crystal & symmetry & system & method & remark & highest zone-center phonon frequency [cm-1] & measured \\
\hline
TaNbSi & P3m1 & - & DFT (PBE) & without LO-TO splitting & 414 & - \\
NbSiC$_{2}$ & No. 156 & - & PET-OMat-S (machine-learned potential) & without LO-TO splitting & 771 & - \\
NbW$_{2}$CN$_{2}$ & No. 156 & - & PET-OMat-S (machine-learned potential) & without LO-TO splitting & 718 & - \\
GeSi$_{4}$C & No. 44 & - & GFN1-xTB (tight binding) & without LO-TO splitting & 502 & - \\
W$_{2}$CoNi & No. 47 & - & PET-OMat-S (machine-learned potential) & without LO-TO splitting & 237 & - \\
ScBN2 & P-6m2 & - & rVV10 & without LO-TO splitting & 886 & - \\
delafossite AgAlO2 & R-3m & - & DFT (PBE) & without LO-TO splitting & 670 & highest zone-centre phonon = 711 cm⁻¹ (3-layer polytype, powder, Raman) \\
ordered In$_{0.5}$Ga$_{0.25}$Al$_{0.25}$P & No. 115 & - & DFT (PBEsol) & without LO-TO splitting & 423 & - \\
KScTi2O6 & Pmm2 & - & SevenNet-l3i5 (machine-learned potential) & without LO-TO splitting & 763 & - \\
Sc2MgO4 & R3m & at 10 GPa & DFT (PBEsol) & without LO-TO splitting & 709 & - \\
hexagonal-diamond Ge & P63/mmc & +1.5% shear strain between [1-100] and [0001] & DFT (PBE) & without LO-TO splitting & 283 & unstrained Ge (4-layer polytype, P63/mmc): highest zone-centre phonon = 299 cm⁻¹ (powder, Raman) \\
ZrNbN2 & P-3m1 & - & PET-OMat-S (machine-learned potential) & without LO-TO splitting & 445 & - \\
antifluorite lithium telluride & - & +1.5% uniaxial strain along [001] & DFT (PBE) & without LO-TO splitting & 297 & - \\
ordered Sn$_{0.5}$Ge$_{0.25}$Si$_{0.25}$ & No. 25 & +2% biaxial strain in the (001) plane, other dimensions held & DFT (PBE) & without LO-TO splitting & 313 & - \\
indium(III) oxide (In$_{2}$O$_{3}$) & No. 61 & +1.5% shear strain between [100] and [001] & DFT (PBEsol) & without LO-TO splitting & 595 & In2O3 (Ia-3): highest zone-centre phonon = 636 cm⁻¹ (at 10 K, by Raman spectroscopy, on a single crystal) \\
silicon dioxide (SiO$_{2}$) & No. 33 & +1.6% uniaxial strain along [001] & DFT (PBEsol) & without LO-TO splitting & 1181 & unstrained SiO2 (rutile (stishovite), P42/mnm): highest zone-centre phonon = 967 cm⁻¹ (Raman scattering) \\